r2SCAN predicts that Cu₅Rh (0 1 0) (C2/m) (5.4 Å film) has an electron work function of 4.7 eV.
PBEsol predicts that NiPtW (1 1 0) (I4mm) (3.8 Å film) has a surface energy of 2.8 J/m^2.
HISS gives BiAlSr₂O₆ (I4/m) a calculated Eg^dir of 3.360 eV.
LDA gives a two-dimensional structure of γ′-gallium(II) selenide (2 layers) a calculated energy band gap of 1.3 eV. In the lab, GaSe (monolayer, P-6m2) shows a band gap of 3.5 eV (monolayer, film, scanning tunnelling spectroscopy).
PET-OMat-S (machine-learned potential) predicts that AgPdCaBa (C2) has an atomic volume of 30 Å3/atom.
PET-OMAD-S (machine-learned potential) gives a neutral nitrogen monovacancy in MoHfN (P3m1) (27-atom cell, from the pure elements) a formation energy E_f of 2.8 eV.
r²SCAN+rVV10 predicts that a neutral gallium-on-manganese antisite defect in Ga₂PtCo₂IrMn₂ (P4̄m2) (32-atom cell) has a density of states N(E) averaged over approximately EF ± 0.4 eV of 0.407 states/eV per atom, a spin polarisation in the vicinity of the Fermi level of 14.37 %, a total spin moment per cell of 34.86 μ_B and a maximum atom-resolved spin moment of 3.575 μ_B.
r²SCAN+D3(BJ) predicts that a substitutional rubidium impurity at the barium site in RuLaBa₂O₆ (R3̄) (1 in 6) (remark: not the ground state) has a total spin moment per cell of 8 μ_B and a maximum atom-resolved spin moment of 1.728 μ_B.
r2SCAN predicts that a (001) film of RhPt2Bi4 (about 12 Å thick (on the ordered crystal's own axes), with As for the outermost Bi) has an electron work function of 4.9 eV.
r2SCAN predicts that the (100) surface of Ca2Pd3 (P4/mbm) (3.5 Å film) has a calculated energy band gap of 0.0 eV.
PBEsol gives a neutral selenium monovacancy (site 4 of 6) in BaB₂SiSe₆ (P1) (30-atom cell, from the pure elements) a formation energy E_f of 2.0 eV.
rev-vdW-DF2 predicts that GaRuZrSc (1 1 0) (P4mm) (4.6 Å film) has an electron work function of 4.1 eV.
r²SCAN+SOC gives a substitutional indium impurity at the arsenic site in Cu₃AsS₄ (P4̄3m) (1 in 4) a substitutional energy of -1.7 eV.
r²SCAN+rVV10 gives the (100) surface of WMoC2 (Imm2) (4.3 Å film) a surface energy of 4.2 J/m^2.
GAM predicts that a substitutional ruthenium impurity at the rhodium site in RhMn₃Nb₂ (P6₃/mmc) (1 in 6) has a density of states N(E) averaged over approximately EF ± 0.4 eV of 1.186 states/eV per atom.
PBEsol gives a substitutional nickel impurity at the tantalum site (site 1 of 2) in 4Hb-tantalum(IV) sulfide (25% Ni) a density of states N(E) averaged over approximately EF ± 0.4 eV of 0.484 states/eV per atom, a total spin moment per cell of 0.000 μ_B and a maximum atom-resolved spin moment of 0.000 μ_B.
r2SCAN predicts that IrLaAs₂ (112̄0) (R3̄m) (6.1 Å film) has a ⟨dNN⟩ of 2.583 Å, a slab thickness between the outermost nuclei of 4.289 Å and a smallest interatomic separation of 2.408 Å.
r²SCAN+SOC predicts that a neutral scandium-on-gallium antisite defect (site 1 of 3) in Ga₃Sc₄Ge (Pmm2) (32-atom cell) has a density of states N(E) averaged over approximately EF ± 0.4 eV of 0.676 states/eV per atom.
r2SCAN gives a neutral niobium monovacancy (site 1 of 2) in Nb₂TaK₃O₉ (Pm) (30-atom cell, from the pure elements) a formation energy E_f of 18.3 eV.
r²SCAN+D3(BJ) gives AgYSSe (101̄1) (R3̄m) (11.2 Å film) an EA of 3.7 eV.
LDA predicts that Ta3Fe (Pm-3n) has a density of states N(E) averaged over approximately EF ± 0.4 eV of 0.768 states/eV per atom.
vdW-DF3-opt1 predicts that a substitutional copper impurity at the silicon site in Sc₅Si₃ (P6₃/mcm) (1 in 12) has a density of states N(E) averaged over approximately EF ± 0.4 eV of 0.797 states/eV per atom.
PBEsol predicts that a neutral tantalum-on-copper antisite defect (next to 3 Cu, 8 Ni and 1 Ta) in Cu₅Ni₆Ta (P2/m) (24-atom cell, from the pure elements) has a formation energy E_f of -0.6 eV.
PBEsol predicts that a substitutional molybdenum impurity at the titanium site in Co₁₂NbTaTi₂ (P4/mmm) (1 in 4) has a density of states N(E) averaged over approximately EF ± 0.4 eV of 1.151 states/eV per atom.
LDA predicts that ordered Mg₀.₅Zn₀.₅Te (0 1 0) (Pna2₁) (8.9 Å film) has a calculated Eg^dir of 2.280 eV.
r2SCAN gives tungsten telluride (P6̄m2) (remark: doubtful) an effective mass of electrons of 0.45 m₀.
r2SCAN predicts that a neutral H interstitial in HfSnGe2O8 (Imm2) (36-atom cell, from the pure elements) has a formation energy E_f of 1.4 eV.
MACE-MPA-0 (machine-learned potential) predicts that In₂Y₆C (Fm3̄m) has a minimum optical phonon frequency ω_min at the Γ point (imaginary modes negative) of 34.71 cm-1.
PBEsol gives a substitutional zirconium impurity at the titanium site (site 4 of 4) in ordered Hf₀.₁₂₅Ti₀.₈₇₅N (C2/m) (1 in 21) a substitutional energy of 0.4 eV.
HSE06 predicts that the (001) surface of HfNi2Te3 (C2/m) (14.2 Å film) has a density of states N(E) averaged over approximately EF ± 0.2 eV of 0.513 states/eV per atom.
PBEsol gives Al₃RhIr₂Hf₃ (P6̄2m) (remark: without LO-TO splitting) a maximum zone-center phonon frequency (no LO-TO splitting) of 334 cm-1.
r²SCAN+D3(BJ) predicts that zirconium tungstate (P3̄m1) (remark: doubtful) has a direction-averaged hole mass mh (harmonic mean) of 3.393 m₀.